Y(SO4)(OH) (P21/c): calculated and measured properties

Volume: calculated: DFT (r2SCAN) 11.06 Å³/atom | measured: 11.06 Å³/atom (293 K, diffraction)